Calculated properties

crystal; symmetry; case; experimental value; functional; remark; result
Zr3CN; R-3, no. 148; neutral O interstitial defect, 30-atom host supercell, chemical potentials taken from the elemental phases; -; LDA; doubtful: it includes the strain energy of another functional's geometry; E_form -6.4 eV
WMoTe4; C2/m, no. 12; -; -; optB88-vdW; doubtful; conduction-band effective mass 0.58 m0
Mg2HgZnTe4; R3m, no. 160; -; -; PBE; -; bulk modulus B 36 GPa
WC-type NbN; P-6m2; (11-20) surface, 10.4 Å film; -; PET-OMat-S (machine-learned potential); -; surface energy per unit area 2.7 J m-2
molybdenite (molybdenum disulfide); P63/mmc, no. 194; neutral Mo vacancy, supercell size: 24 atoms; -; HSE06; doubtful: the moment doesn't fit the electron count, so bands are partly filled on this k-mesh; "calculated electronic gap between occupied and empty levels 0.000 eV; net magnetic moment of the simulation cell (spin only) 1.5 Bohr magnetons; largest local spin magnetic moment μ_spin 0.183 Bohr magnetons"
indium monosulfide (InS); P63/mmc, no. 194; 2D slab, 3-layer; -; PBE+D3(BJ); -; electron affinity χ 4.8 eV
(101) body-centered tetragonal carbon surface; -; film thickness: 8.6 Å, termination: H; -; HSE06; -; electron affinity χ 0.9 eV
(11-20) wurtzite boron phosphide surface; -; 4.7-Å-thick slab; -; LDA; -; VBM depth below vacuum 5.9 eV
NbPbS2; P63/mmc, no. 194; Te dopant on a S site, 1-in-16 replacement; -; PBE; -; DOS within ~0.4 eV of E_F 0.342 states/eV per atom
(110) HfZrN2 surface; P4/mmm, no. 123; 6.8-Å-thick slab; -; PET-OMat-S (machine-learned potential); -; surface energy per unit area 1.1 J m-2
copper metavanadate (CuV2O6); P-1, no. 2; -; ordered moment = 0.7 μB (triclinic, for Cu, 0 K, powder neutron diffraction with NMR extrapolation); LDA+U; -; largest local spin magnetic moment μ_spin 0.645 Bohr magnetons
ScBi2SbTe6; -; Pb substituting for Bi (site 2 of 2) in a sheet, 1 in 4; -; PBEsol; doubtful; workfunction 5.1 eV